Crystal; Space group; System; Method; Computed smallest direct gap [eV]; expt.
LuZnAsO; P4/nmm; -; DFT-r2SCAN; 1.536; -
LaAlF6; R-3; -; MGGAC; 7.871; -
trigonal tellurium disulfide (TeS2); P-3m1, no. 164; -1.5% (0001) biaxial strain; TASK; 1.042; -
Cd4HgTe5; R3m; -; DFT-HSE06; 0.984; Cd4HgTe5 (alloy, F-43m): band gap = 1.05 eV (300 K, optical transmission)